DFT results

YNi<sub>2</sub>Cu<sub>4</sub> in I4/mmm, using the YNi<sub>2</sub>Zn<sub>4</sub> cell parameters
functional: DFT (PBEsol)
remark: doubtful
resistivity from phonons at 300 K (in the basal plane): 13.09 μΩ cm

HfV<sub>2</sub> in I4/mmm
functional: r2SCAN meta-GGA
volume: 16.3 Å³ per atom
experimental value: HfV2 (Fd-3m): volume 16.54 Å³/atom (diffraction)

ordered CdSiP<sub>0.5</sub>Sb<sub>0.5</sub>As in C2, uniaxially strained by -1% along [010]
functional: r2SCAN meta-GGA
energy relative to the unstrained cell: 0.495 meV/atom
uniaxial stress, positive in tension: -0.641 GPa

PdCuGa2 in Fm-3m
functional: r2SCAN meta-GGA
remark: without LO-TO splitting
highest zone-center phonon: 161 cm⁻¹

CaMg<sub>2</sub>NAs in P4/mmm, using the CaMg<sub>2</sub>NSb cell parameters
functional: N12-SX
calculated band gap: 0.54 eV

MgSnS2 in R-3m, at 2 GPa
functional: DFT (PBEsol)
lowest optical phonon at the zone centre (negative if imaginary): 64.88 cm⁻¹

SrTlB<sub>2</sub>O<sub>6</sub> in R-3
functional: MACE-MPA-0 (machine-learned potential)
remark: without LO-TO splitting
highest zone-center phonon: 1044 cm⁻¹

Li<sub>2</sub>SiS<sub>3</sub> in Cc
functional: DFT-LDA
remark: doubtful
hole mass (harmonic mean over directions): 2.157 m_e

BaZrSb<sub>2</sub>O<sub>8</sub> in P-3m1, using the BaZrP<sub>2</sub>O<sub>8</sub> cell parameters
functional: HSE06+BSE
refractive index at 589 nm with excitons: 2.008

GaSiIO<sub>6</sub> in P312
functional: GW (G₀W₀@r2SCAN)
calculated band gap: 2.59 eV

boron nitride in F-43m, uniaxially strained by +2.4% along [001]
functional: DFT (PBEsol)
remark: without LO-TO splitting
highest zone-center phonon: 1035 cm⁻¹
experimental value: unstrained BN (zinc blende, F-43m): highest zone-centre phonon 1055 cm⁻¹ (UV Raman)

Ba<sub>2</sub>CaO<sub>3</sub> in Immm, using the Ba<sub>2</sub>SrO<sub>3</sub> cell parameters
functional: HSE06 hybrid DFT
mean distance to the nearest neighbour: 2.607 Å
mean distance from the Ca site to its 6 nearest neighbours: 2.593 Å

plumbous oxide in Pnma, under biaxial strain of -3% in the (100) plane
functional: TASK
calculated band gap: 2.76 eV
experimental value: unstrained PbO (tetragonal alpha-PbO, P4/nmm): band gap 1.9 eV (optical measurement)

LaInSe2 in Amm2
functional: r2SCAN meta-GGA
volume: 26.6 Å³ per atom

Mg<sub>2</sub>PdAl in P6<sub>3</sub>/mmc
functional: EAM (force field)
lowest optical phonon at the zone centre (negative if imaginary): -52.96 cm⁻¹

LaCuAuAg in R3m
functional: SevenNet-l3i5 (machine-learned potential)
elastic constant C44: 20.32 GPa
Poisson's ratio (Hill average): 0.395
longitudinal speed of sound in a polycrystal: 3.181 km/s
transverse speed of sound in a polycrystal: 1.328 km/s
elastic Debye temperature: 159.9 K